Calculated properties

We ran PBE+D4 on rock salt LiCl (+2% equibiaxial strain in (001), other strain components zero) and found that its lowest optical phonon at the zone centre (negative if imaginary) is 149.6 cm⁻¹.
We ran PBEsol on rhombohedral GeSi3C3Sn (R3m, rhombohedral) (+1% [1-100] uniaxial strain) and found that its mean transverse strain is -0.193 %.
When a sheet of CdSiSeTe2 (+1% uniaxial strain in its plane, at right angles to a shortest lattice vector, other dimensions held) is calculated with PBE, the energy relative to the unstrained cell is 0.365 meV/atom and the uniaxial stress, positive in tension is 0.565 N/m.
We ran PBE on trigonal InAlAsBi (P3m1, trigonal) (cell parameters taken from InAlAsSb) (remark: without LO-TO splitting) and found that its top optical phonon is 287 cm⁻¹.
When Sn3SiO8 (Cmmm) is calculated with PBE, the volume is 11 Å³ per atom.
When tetragonal NaAuCl2 (P4/mmm, tetragonal) is calculated with r2SCAN, the density is 5.632 g/cm³, the mean distance to the nearest neighbour is 2.754 Å, the lattice constant a is 3.946 Å, the lattice constant c is 5.508 Å and the mean distance from the Au site to its 6 nearest neighbours is 2.778 Å.
We ran PET-OMat-S (machine-learned potential) on Ti3Pt (Pm-3n) (+1.5% uniaxial strain along [111]) and found that its volume is 16 Å³ per atom. As measured, unstrained Ti3Pt (Pm-3n) has a volume of 15.91 Å³/atom (diffraction).
When vacancy-ordered double perovskite Rb2TiCl6 is calculated with PBE, the calculated smallest direct gap is 2.196 eV.